Computed values

Ti at the vanadium position in V₂WB₆ in P6/mmm (1/6 substitution) was studied in r2SCAN-L (remark: doubtful: it includes the strain energy of another functional's geometry), where its ΔE_sub equals -1.15 eV.
Within PBEsol, the (100) surface of CaCo2BP in I4mm (3.6 Å film) is found to have an electronic density of states near the Fermi level (within about 0.2 eV) of 1.092 states/eV per atom.
Al₂In₂SbTe₃ in Imm2 was studied in PET-MAD-S 1.6 (machine-learned potential), where its θD from the mean sound velocity equals 246.7 K.
In the lab, undoped CaMg2N2 (P-3m1) shows a band gap of 3.25 eV (powder, optical reflectance). P substituting for N in CaMg2N2 in P-3m1 (1 in 18) was studied in HSE06, where its theoretical widest DOS gap near the Fermi level EF equals 2.948 eV and its theoretical energy of the lowest unoccupied state relative to the highest occupied state equals 2.948 eV.
A neutral Se vacancy defect (next to 3 Ba, 1 Ca and 2 Sr) in Ba₂SrCaSe₄ in P2/m (supercell size: 32 atoms, reference: pure elements) was studied in PBEsol, where its formation energy E_f equals 4.44 eV.
Within r2SCANh, Cd₃HgZn₂Te₆ in P3m1 is found to have a theoretical widest DOS gap near the Fermi level EF of 1.196 eV and a theoretical energy of the lowest unoccupied state relative to the highest occupied state of 1.196 eV.
WSeTe in Pmmn was studied in HISS, where its theoretical Eg (direct) equals 1.380 eV.
the (100) Cd₂OSe surface in Cmc2₁ (thickness t = 7.5 Å) was studied in PBEsol, where its theoretical bandgap equals 1.29 eV.
Ti₅Ge in Cmmm was studied in HISS, where its theoretical bandgap equals 0.00 eV.
Within AM05, AgAu₃Cu₂Sn₂ in Pm is found to have an electronic density of states near the Fermi level (within about 0.4 eV) of 0.328 states/eV per atom.
the (101) CaV₂Ga₄ surface in I4/mmm (thickness t = 8.1 Å) was studied in r2SCAN+SOC, where its electronic density of states near the Fermi level (within about 0.2 eV) equals 0.579 states/eV per atom.
A neutral In vacancy defect (next to 2 As, 1 P and 1 Sb) in In₈PAs₆Sb in Pmm2 (32-atom supercell) was studied in HSE06, where its theoretical widest DOS gap near the Fermi level EF equals 0.300 eV and its theoretical energy of the lowest unoccupied state relative to the highest occupied state equals 0.000 eV.
Ru at the Zr position in orthorhombic perovskite CaZrO₃ (1/8 substitution) was studied in PBEsol, where its ΔE_sub equals 7.83 eV.
the (001) CoPTe surface in P2₁/c (thickness t = 11.5 Å) was studied in HSE06, where its VBM depth below vacuum equals 5.01 eV.
A neutral Lu-on-Y antisite defect in La₂YLuO₆ in P2₁/c (supercell size: 40 atoms, reference: pure elements) was studied in r2SCAN+D3(BJ), where its formation energy E_f equals -0.08 eV.
the (10-10) Pd₅Zn surface in P-62m (thickness t = 8.2 Å) was studied in MS-B86bl (remark: doubtful: it includes the strain energy of another functional's geometry), where its surface energy equals 1.72 J m⁻².
Within HSE06, BaCu₂Si in C2/m is found to have an electronic density of states near the Fermi level (within about 0.4 eV) of 0.306 states/eV per atom.
Within r2SCAN+D3(BJ), Hf₂VSnS₈ in P2/m is found to have a theoretical energy of the lowest unoccupied state relative to the highest occupied state of 0.063 eV.
Within SOGGA, LaIr₂O₆ in P-31m is found to have a heat of formation of -1.49 eV per atom.
the (100) CaPdAuAg surface in I-4m2 (thickness t = 8.3 Å) was studied in PBEsol, where its vacuum work function equals 3.41 eV.
Within LDA, CuAgHgSiS4 in I-4 is found to have a ΔE_mix vs. I-42m Ag₂HgSiS₄ and I-42m Cu₂HgSiS₄ of -0.284 meV atom⁻¹.
In experiments on undoped CaSnO3 (R-3), the band gap is 4.4 eV (powder, optical absorption). Within optB86b-vdW, Nb at the Sn position in ilmenite-type CaSnO₃ (1/8 substitution) is found to have a theoretical widest DOS gap near the Fermi level EF of 3.182 eV and a theoretical energy of the lowest unoccupied state relative to the highest occupied state of 0.000 eV.
Within r2SCAN, the (001) Fe₃Ni₈ surface in C2/m (thickness t = 8.6 Å) is found to have a vacuum work function of 4.28 eV.
Within HSE06, AuGeP2 in I-42d is found to have an electronic density of states near the Fermi level (within about 0.4 eV) of 0.370 states/eV per atom.